formula & symmetry & system & functional & remark & low-frequency dielectric constant & experiment \\
\hline
CdAl2SeTe3 & P1, triclinic & +1.5% uniaxial strain parallel to [010] & PBEsol & - & 10.6 & - \\
Rb3LaBr6 & R-3, rhombohedral & - & r2SCAN & - & 5.6 & - \\
CsAgF6 & R-3m & at 1.5 GPa & r2SCAN & - & 4.2 & - \\
Al3InS6 & Cm & +3% biaxial strain in the (001) plane, other dimensions held & PBEsol & - & 7.1 & - \\
LiHg2AlSe4 & I-4, tetragonal & +3% biaxial strain in (110), no Poisson relaxation & PBEsol & doubtful & 15.6 & - \\
ScGaWO6 & P-31c, trigonal & - & PBEsol & - & 35.5 & - \\
Sc2AlN3 & C2/m, monoclinic & - & PBEsol & doubtful & 49.1 & - \\
LiMgH3 & R3c, rhombohedral & - & r2SCAN & - & 10.1 & - \\
BiSbNb2O8 & P-1 & - & PBEsol & - & 37.6 & - \\
Ba2H3Br & P-3m1 & - & r2SCAN & - & 10.5 & - \\
chalcopyrite MgSiAs2 & I-42d, tetragonal & under 0.5 GPa & PBEsol & doubtful & 12.4 & - \\
calcium ferrite-type SrIn2O4 & - & +1.6% biaxial strain in (001), no Poisson relaxation & r2SCAN & - & 14.8 & unstrained SrIn2O4 (Pnma): static permittivity = 12.3 (polycrystal, 96.5% dense, microwave dielectric measurement) \\
Ba2Sc2O5 & C2/m, monoclinic & - & PBEsol & - & 16.4 & - \\
Cs2Ga2BrCl5 & P1, triclinic & +1% (001) biaxial strain & PBEsol & - & 6.4 & - \\
Zr3TiO8 & P-43m, cubic & -0.8% (001) biaxial strain & PBEsol & - & 30.8 & - \\
InGa2AlO6 & P1, triclinic & - & PBEsol & - & 13.8 & - \\
LiLaNBr & R3m, rhombohedral & - & PBEsol & - & 13.5 & - \\
LaLuSi2O7 & C2, monoclinic & - & r2SCAN & - & 10.6 & - \\
Cs2KLa3Te6 & C2/m, monoclinic & - & r2SCAN & - & 12.2 & - \\
Na3AgBr3I & Cm, monoclinic & - & PBEsol & - & 4.6 & - \\
Cs2PdF6 & P-3m1, trigonal & under 5 GPa & r2SCAN & - & 4.9 & - \\
ScS2 & C2/m, monoclinic & - & r2SCAN & - & 13.7 & - \\
Mg2CdZnO4 & P-4m2, tetragonal & +1% strain along [001], no Poisson relaxation & r2SCAN & - & 7.6 & - \\
MgZn5S2Se4 & Cm, monoclinic & -1% uniaxial strain parallel to [001] & PBEsol & - & 9.2 & - \\